Calculated properties

layered LiCoO₂ (R3̄m) | r2SCAN0 (remark: the highest polar mode's) | zone-center TO phonon frequency: 656 1/cm
monoclinic MgWO$_{4}$ | optB86b-vdW | atomic volume: 11.1 Å³ per atom; vs experimental value: volume 11.00 Å³/atom (diffraction)
natalyite (NaVSi$_{2}$O$_{6}$) | B3LYP | a: 9.744 Å | length of lattice vector b: 8.790 Å | c lattice constant: 5.359 Å | lattice parameter β: 107.31 °; vs experimental value: a = 9.634, b = 8.741, c = 5.296 Å (on the paper's own axes)
alpha-spodumene (LiAlSi$_{2}$O$_{6}$) | BLYP | calculated direct gap E$_{g}$^dir: 5.51 eV
rock salt CsF (Fm$\bar{3}$m) | vdW-DF2 | stiffness matrix element C33: 49.3 GPa | stiffness matrix element C44: 7.2 GPa | stiffness matrix element C66: 7.2 GPa; vs experimental value: C44 7.03 GPa (NaCl structure)
monoclinic Na$_{2}$Ti$_{6}$O$_{13}$ (C2/m) | r2SCAN+rVV10 | formation energy from the elements: -3.20 eV per atom; vs experimental value: formation enthalpy -6320 kJ/mol (powder, 298.15 K, hydrofluoric acid solution calorimetry)
diopside (CaMgSi$_{2}$O$_{6}$) (C2/c) | GGA-PBEsol | bulk modulus K: 107 GPa; vs experimental value: bulk modulus 114 GPa (298 K, adiabatic)
ZnIn2Te4 (I-4) | r2SCANh | calculated E$_{g}$: 1.85 eV; vs experimental value: band gap 1.4 eV (roughly, a direct gap, at an unstated temperature, by optical absorption)
alpha-CsCl (Pm$\bar{3}$m) | revTPSS | formation energy from the elements: -2.01 eV per atom; vs experimental value: formation enthalpy -433 kJ/mol (298 K)
half-Heusler YPtSb | RPBE | formation energy from the elements: -1.20 eV per atom
tetragonal Co$_{2}$B (I4/mcm) | optB86b-vdW | a: 4.930 Å | c lattice constant: 4.229 Å; vs experimental value: a = 5.015, c = 4.22 Å (tetragonal)
LiGdF4 (I41/a) | BEEF-vdW | bulk modulus K: 72 GPa; vs experimental value: bulk modulus 76 GPa (Birch-Murnaghan fit)
CrP4 (C2/c) | PBE+D3 | atomic volume: 14.4 Å³ per atom
tetragonal Rh$_{2}$VSn (I4/mmm) | GGA-PBE | atomic volume: 15.4 Å³ per atom; vs experimental value: volume 15.04 Å³/atom (diffraction)
cubic Ag$_{2}$MoO$_{4}$ (Fd$\bar{3}$m) | r2SCAN+D3 (remark: D3 may have made this false) | atomic volume: 14.1 Å³ per atom; vs experimental value: volume 14.45 Å³/atom (298 K, diffraction)
K2CrO4 (Pnma) | r2SCAN, harmonic | maximum Gamma-point phonon wavenumber with the LO-TO correction: 992 1/cm
tetragonal BaCuTeF (P4/nmm) | HSE06+D3 | a: 4.357 Å | c lattice constant: 9.209 Å; vs experimental value: a = 4.43, c = 9.371 Å (cell quoted from ICSD entry 245624)
alpha-SnSe (Pnma) | LDA | calculated E$_{g}$: 0.37 eV; vs experimental value: band gap 0.99 eV (orthorhombic (GeS-type, Pnma), single crystal, 20 K, x-polarised optical absorption)
cubic Au$_{2}$HfAl (Fm$\bar{3}$m) | MACE-MPA-0 (a learned potential that was trained on PBE), at its own relaxed structure and not DFT's | atomic volume: 18.0 Å³ per atom
dolomite CaMg(CO$_{3}$)$_{2}$ (R$\bar{3}$) | r2SCAN+D4 | a: 4.809 Å | c lattice constant: 15.912 Å; vs experimental value: a = 4.81, c = 16.01 Å (dolomite)
tetragonal TlInSe$_{2}$ (I4/mcm) | PBE+D3 | calculated direct gap E$_{g}$^dir: 0.55 eV; vs experimental value: smallest direct gap 1.36 eV (TlSe type, single crystal, forbidden direct transition fit, optical absorption)
chalcopyrite ZnGeAs$_{2}$, on the r2SCAN structure | HISS | calculated E$_{g}$: 1.39 eV; vs experimental value: band gap 1.15 eV
orthorhombic Rh$_{2}$Si (Pnma) | OFR2 | formation energy from the elements: -0.69 eV per atom
stannite Cu2CdSnSe4 (I-42m) | AM05 | atomic volume: 24.2 Å³ per atom; vs experimental value: volume 24.26 Å³/atom (diffraction)
chalcopyrite CuGaS$_{2}$ | r2SCAN0 | calculated direct gap E$_{g}$^dir: 3.23 eV; vs experimental value: band gap 2.43 eV (chalcopyrite, 300 K)
cubic spinel CdCr$_{2}$O$_{4}$ | r2SCANh | spin magnetic moment μ$_{S}$ on the chromium atom: 2.48 μB
PbAlO(BO3) (Pnma) | HSE | bulk modulus K: 83 GPa
hexagonal Mo$_{5}$Ge$_{3}$ (P6$_{3}$/mcm) | r²SCAN | formation energy from the elements: 0.01 eV per atom
orthorhombic CrAs | r²SCAN | modulus of elasticity in shear (isotropic): 67.6 GPa | aggregate Young's modulus: 166 GPa | ν$_{iso}$: 0.231 | stiffness matrix element C11: 183 GPa | stiffness matrix element C12: 69.6 GPa | stiffness matrix element C13: 69.8 GPa
cubic Co$_{2}$FeSi (Fm$\bar{3}$m) | HSE06+D3 | atomic volume: 10.7 Å³ per atom
orthorhombic PbFeO(BO$_{3}$) (Pnma) | MS2 | atomic volume: 11.5 Å³ per atom; vs experimental value: volume 12.43 Å³/atom (diffraction)
tetragonal scheelite BiVO4 (I41/a) | r²SCAN | a: 5.129 Å | c lattice constant: 11.621 Å; vs experimental value: a = 5.147, c = 11.722 Å (tetragonal scheelite type)